DFT results

When TaRuN2 in P-6 is calculated with PET-OMat-S (machine-learned potential), the min. optical phonon freq. at Γ (imag. as negative) is -130.0 cm⁻¹.

We ran PET-OMat-S (machine-learned potential) on HgCd2Te3 in P3m1 and found that its min. optical phonon freq. at Γ (imag. as negative) is 22.20 cm⁻¹.

We ran PET-OMAD-S (machine-learned potential) on Ga2AlAs3 in P3m1 (-1.6% biaxial strain in the (10-10) plane) and found that its min. optical phonon freq. at Γ (imag. as negative) is 49.97 cm⁻¹.

We ran DFT (LDA) on In3Ga in #65 (at p = 4 GPa) and found that its min. optical phonon freq. at Γ (imag. as negative) is 29.64 cm⁻¹.

We ran optB86b-vdW on Li2Sn in #225 and found that its min. optical phonon freq. at Γ (imag. as negative) is 274.7 cm⁻¹.

We ran DFT-PBE on LaRu3Si2 in P6/mmm (at 12 GPa) and found that its min. optical phonon freq. at Γ (imag. as negative) is -39.59 cm⁻¹.

We ran DFT-PBEsol on Cd4SSe3 in #156 and found that its min. optical phonon freq. at Γ (imag. as negative) is 27.93 cm⁻¹.

We ran MACE-MPA-0 (machine-learned potential) on CoRuCu4 in #166 and found that its min. optical phonon freq. at Γ (imag. as negative) is 86.51 cm⁻¹.

We ran DFT-PBE on SiGe in R-3m (+3% biaxial strain in the (10-10) plane) and found that its min. optical phonon freq. at Γ (imag. as negative) is 88.89 cm⁻¹.

When double perovskite Ba2NiMoO6 is calculated with DFT-PBE (remark: not the ground state), the min. optical phonon freq. at Γ (imag. as negative) is 114.5 cm⁻¹.

When Cu2AuIn in #216 (at p = 4 GPa) is calculated with SevenNet-l3i5 (machine-learned potential), the min. optical phonon freq. at Γ (imag. as negative) is 87.25 cm⁻¹.

When Ba2TiSnO6 in #25 ((001) biaxial strain, ε = +2%) is calculated with DFT-PBE, the min. optical phonon freq. at Γ (imag. as negative) is -287.8 cm⁻¹, the average ε∞ is 5.320 and the directionally averaged long-wavelength refractive index is 2.307.

We ran DFT-PBE on In2AlSbAs2 in #119 ((001) biaxial strain, ε = -3%) and found that its min. optical phonon freq. at Γ (imag. as negative) is 37.16 cm⁻¹.

When Cd2Bi in Fmmm is calculated with MACE-MPA-0 (machine-learned potential) (remark: doubtful: it relaxed to a cell whose proportions differ from the given one's by over 8%), the min. optical phonon freq. at Γ (imag. as negative) is -34.93 cm⁻¹.

When RuPtNi6Si8 in Pm is calculated with MACE-MPA-0 (machine-learned potential), the min. optical phonon freq. at Γ (imag. as negative) is 76.36 cm⁻¹.

We ran rev-vdW-DF2 on GeO in P4/nmm (at 1.5 GPa) and found that its min. optical phonon freq. at Γ (imag. as negative) is 116.8 cm⁻¹.

We ran MACE-MPA-0 (machine-learned potential) on Si2N2O in #36 ((001) in-plane biaxial strain of +3%, no out-of-plane cell relaxation) and found that its min. optical phonon freq. at Γ (imag. as negative) is 181.9 cm⁻¹.

We ran rev-vdW-DF2 on AsTe in #225 ((001) in-plane biaxial strain of +1%, no out-of-plane cell relaxation) and found that its min. optical phonon freq. at Γ (imag. as negative) is 124.3 cm⁻¹.

We ran DFT-PBEsol on TaIrV in #62 and found that its min. optical phonon freq. at Γ (imag. as negative) is 70.89 cm⁻¹.

When zinc blende ZnO ((111) biaxial strain, ε = -1.5%) is calculated with rigid-ion Morse (force field), the min. optical phonon freq. at Γ (imag. as negative) is 491.2 cm⁻¹.

When TaGe2 in #139 is calculated with SevenNet-l3i5 (machine-learned potential), the min. optical phonon freq. at Γ (imag. as negative) is 120.0 cm⁻¹.

When anatase (TiO2) (uniaxially strained by +2% along [110], zero transverse strain) is calculated with Buckingham (force field), the min. optical phonon freq. at Γ (imag. as negative) is 218.9 cm⁻¹.

When L12 PdAu3 in Pm-3m (-3% uniaxial strain along [001]) is calculated with PET-OMat-S (machine-learned potential), the min. optical phonon freq. at Γ (imag. as negative) is 79.47 cm⁻¹.

When Hf3Si3As8 in #5 is calculated with PET-OMat-S+D3(BJ) (machine-learned potential), the min. optical phonon freq. at Γ (imag. as negative) is 40.46 cm⁻¹.

We ran Tersoff (force field) on GeSi11 in #8 and found that its min. optical phonon freq. at Γ (imag. as negative) is 132.8 cm⁻¹.

We ran DFT-PBEsol on W4Mo in R-3m (+1% biaxial strain in the (0001) plane) and found that its min. optical phonon freq. at Γ (imag. as negative) is 160.9 cm⁻¹.

When In2Al2As3Sb in Pm is calculated with PET-MAD-S 1.6 (machine-learned potential), the min. optical phonon freq. at Γ (imag. as negative) is 52.71 cm⁻¹.

When 2H-SnS2 in #164 ((0001) biaxial strain, ε = -0.8%) is calculated with PBE+D3(BJ), the min. optical phonon freq. at Γ (imag. as negative) is 204.6 cm⁻¹, the average ε∞ is 8.009 and the directionally averaged long-wavelength refractive index is 2.830. Experiment gives unstrained SnS2 (P-3m1) an electronic permittivity of 5.7 (along c) and a refractive index of 2.16 (along c).

When IrCu3 in #25 is calculated with DFT-PBEsol, the min. optical phonon freq. at Γ (imag. as negative) is 78.23 cm⁻¹.

We ran DFT-PBE on CuPt-ordered InGaAs2 in #160 ((0001) biaxial strain, ε = +1.6%) and found that its min. optical phonon freq. at Γ (imag. as negative) is 49.85 cm⁻¹.

When Sr2SnPbO6 in #123 is calculated with DFT-PBE, the min. optical phonon freq. at Γ (imag. as negative) is -73.23 cm⁻¹.

When GeTiO3 in #221 is calculated with DFT-r2SCAN, the min. optical phonon freq. at Γ (imag. as negative) is -255.8 cm⁻¹.